Simulation summary

[DFT (PBEsol)] ordered CdSe₀.₇₅S₀.₂₅ (space group P4̄3m, no. 215) (remark: doubtful): mean electronic relative permittivity = 8.902, long-wavelength refractive index (mean over directions) = 2.984; vs observed: CdSe0.75S0.25 (alloy, P63mc): refractive index 2.38 (film, transmission)